Calculated properties

Crystal  Space group  System  expt.  Functional  Remark  Highest phonon wavenumber at q = 0 (without LO–TO splitting) [cm-1]
W<sub>3</sub>VGeSi<sub>7</sub>  Imm2  -  -  SevenNet-0 (machine-learned potential)  without LO-TO splitting  361
aktashite (Cu<sub>6</sub>Hg<sub>3</sub>As<sub>4</sub>S<sub>12</sub>)  -  under uniaxial strain of +3% in the [0001] direction  -  DFT-PBEsol  without LO-TO splitting  365
Al<sub>2</sub>NP  P3m1  (10-10)-plane biaxial strain: -2.25%  -  MACE-MPA-0 (machine-learned potential)  without LO-TO splitting  674
CdHgSSe  P3m1  -  -  DFT-PBEsol  without LO-TO splitting  257
thallium lead iodide (TlPbI<sub>3</sub>)  Pm-3m  P = 6 GPa  -  DFT-PBE  without LO-TO splitting  155
SnSi<sub>7</sub>  P-43m  (001)-plane biaxial strain: +0.5%  -  PET-OMAD-S (machine-learned potential)  without LO-TO splitting  474
A-type scandium oxide  -  -  Sc2O3 (Ia-3): highest zone-centre phonon 669 cm⁻¹ (powder, Raman)  DFT-PBE  without LO-TO splitting  536
Nb2GeC  P3m1  -  -  DFT (LDA)  without LO-TO splitting  634
GeSi3  P3m1  -1.2% biaxial strain in the (0001) plane  Si0.75Ge0.25 (diamond-type random alloy, Fd-3m): highest zone-centre phonon 502 cm⁻¹ (film, 300 K, Raman scattering)  DFT-PBE  without LO-TO splitting  497
mercury telluride (HgTe)  F-43m  under uniaxial strain of -0.8% in the [110] direction  HgTe (zinc blende, F-43m): highest zone-centre phonon 116 cm⁻¹ (film, 1.5 K, resonant Raman scattering)  DFT-PBE  without LO-TO splitting  98
perovskite-type LaRh<sub>3</sub>B  -  under uniaxial strain of +1.5% in the [001] direction  -  MACE-MPA-0 (machine-learned potential)  without LO-TO splitting  424
GeSiO<sub>4</sub>  Cmmm  using the SnSiO<sub>4</sub> cell parameters  -  DFT-PBEsol  without LO-TO splitting  710
SnSi3O8  Cmmm  -  -  DFT-PBEsol  without LO-TO splitting  893
LaGa2  P6/mmm  -  -  DFT-PBE  without LO-TO splitting  228
GeSb<sub>2</sub>Se<sub>2</sub>Te<sub>2</sub>  Imm2  -  -  PET-OMAD-S (machine-learned potential)  without LO-TO splitting  193
B2 AuZn  Pm-3m  -  -  DFT-PBEsol  without LO-TO splitting  143
BaSeS  Cc  -  -  MACE-MPA-0 (machine-learned potential)  without LO-TO splitting  321
tetragonal platinum(II) sulfide  -  (100)-plane biaxial strain: +3%  -  GFN1-xTB (tight binding)  without LO-TO splitting  352
ZnGeCl<sub>6</sub>  -  ultrathin sheet  -  DFT-PBE  without LO-TO splitting  332
HfWO<sub>5</sub>  Amm2  -  -  SevenNet-0 (machine-learned potential)  without LO-TO splitting  879
zinc-blende AlP  F-43m  -  zone-centre TO phonon 54.6 meV (300 K)  DFT-PBEsol  without LO-TO splitting  434
ScAlBi2  R3m  -  -  PET-OMat-S (machine-learned potential)  without LO-TO splitting  263
rock-salt vanadium carbide  -  P = 20 GPa  -  PET-MAD-S 1.6 (machine-learned potential)  without LO-TO splitting  611
TaNbC<sub>2</sub>  P-6m2  -  -  PET-OMat-S (machine-learned potential)  without LO-TO splitting  705